According to rSCAN, trigonal CsKSn2As2 (P3m1) has a computed min. direct gap of 0.558 eV.

According to LAK, trigonal GaSiO3 (P-31m) (+1.5% [1-100]/[0001] shear strain) (remark: doubtful: the cell may not be fully relaxed) has a computed min. direct gap of 4.604 eV.

At the PBEsol level, orthorhombic Ba4AsBr5 (Immm) shows a computed min. direct gap of 1.491 eV.

According to GW (G0W0@HSE06), rhombohedral Y2ScGaO6 (R-3) (constrained to the Y2ScAlO6 lattice) has a computed min. direct gap of 6.975 eV and a median of the energy distribution of optical transitions of 11.07 eV.

According to HSE12s, monoclinic Cu2CdSnSeTe3 (Cm) (under uniaxial strain of -3% in the [100] direction) has a computed min. direct gap of 0.636 eV.

According to HSEsol, hexagonal ZrSe2 (P63mc) has a computed min. direct gap of 1.779 eV. In experiments on ZrSe2 (P-3m1), the smallest direct gap is 1.61 eV.

According to r²SCAN, tetragonal Ga2Te5 (I4/m) (+3.38% [001]/[100] shear strain) has a computed min. direct gap of 1.343 eV. Experimentally, Ga2Te5 (I4/m) has a smallest direct gap of 1.36 eV (film, optical absorption corrected for scattering).

According to r2SCAN+D3(BJ), rhombohedral ScHI2 (R3m) (+1.5% [1-100]/[0001] shear strain) has a computed min. direct gap of 2.612 eV.

At the BEEF-vdW level, trigonal CaSn2S3 (P-3m1) (under 4.5 GPa pressure) shows a computed min. direct gap of 0.499 eV.

According to LDA, monoclinic Ge4SSe2Te (Pm) (+1.5% [010]/[100] shear strain) has a computed min. direct gap of 0.631 eV.

According to PBEsol, MgTe (P42/mnm) (-0.5% uniaxial strain along [100]) has a computed min. direct gap of 2.340 eV. As measured, unstrained MgTe (F-43m) has a band gap of 3.6 eV.

At the HSEsol level, orthorhombic Cu2ZnGeS4 (under uniaxial strain of -0.8% in the [010] direction) shows a computed min. direct gap of 1.749 eV. When unstrained Cu2ZnGeS4 (Pmn21) is measured, the smallest direct gap is 2.38 eV (300 K, electrolyte electroreflectance).

According to TASK, monoclinic Ba2Hf2ZrO8 (C2/m) has a computed min. direct gap of 5.714 eV.

According to GW (G0W0@PBEsol), monoclinic Hf4ZrS10 (C2/m) (+4.5% [010]/[001] shear strain) has a computed min. direct gap of 1.802 eV.

According to QSGW, rhombohedral InAlO3 (R3c) has a computed min. direct gap of 5.462 eV.

According to TPSSh, Ga2B2P3Sb (R3m) (+1.5% biaxial strain in the (0001) plane) has a computed min. direct gap of 1.062 eV.

According to r²SCAN, monoclinic La2WO6 (C2/m) has a computed min. direct gap of 2.254 eV.

According to sX-LDA, cubic LiVRhTl (F-43m) (constrained to the LiTaRhTl lattice) has a computed min. direct gap of 0.625 eV.

At the rVV10 level, Kr (Fm-3m) shows a computed min. direct gap of 6.751 eV. As measured, Kr (solid, Fm-3m) has a band gap of 11.7 eV (from Wannier series limit, n=2 and 3 lines, optical exciton series).

At the PBEsol+D3 level, tetragonal LuAsO4 (P4/nbm) shows a computed min. direct gap of 2.996 eV.

According to HSE06, monoclinic Au2C2N2SeS (Pm) has a computed min. direct gap of 3.390 eV and a directional harmonic mean hole mass ⟨1/m_h*⟩⁻¹ of 0.918 m0.

At the HSEsol level, orthorhombic antiperovskite Ca3SiO (Pnma) (+1% biaxial strain parallel to (010)) shows a computed min. direct gap of 0.536 eV. Measurements on unstrained Ca3SiO (Pnma) find a band gap of 0.87 eV (powder, diffuse reflectance).

According to LDA, rhombohedral RbPbI3 (R-3c) has a computed min. direct gap of 1.735 eV.

At the CAM-B3LYP level, orthorhombic In3GaP2Bi2 (Amm2) shows a computed min. direct gap of 0.944 eV.

According to DSH, rhombohedral AlBN2 (R3m) (constrained to the GaBN2 lattice) has a computed min. direct gap of 6.040 eV.

At the TASK level, CaAlBSnO6 (R3) shows a computed min. direct gap of 4.768 eV.

According to HSE06, trigonal Mg5ZnSe3Te3 (P3m1) has a computed min. direct gap of 2.542 eV.

According to rVV10, triclinic C20H14N2O8 (P-1) (under 4 GPa pressure) has a computed min. direct gap of 1.283 eV.

At the r2SCANh level, orthorhombic BaPtO3 (Cmcm) shows a computed min. direct gap of 2.044 eV.

According to LDA, BeZn3Te3S (R3m) has a computed min. direct gap of 1.260 eV.

According to HSE06, tetragonal Li2MgSnS4 (I-4) has a computed min. direct gap of 3.712 eV.

At the AM05 level, tetragonal PbZn4Te5 (I-4m2) shows a computed min. direct gap of 1.193 eV.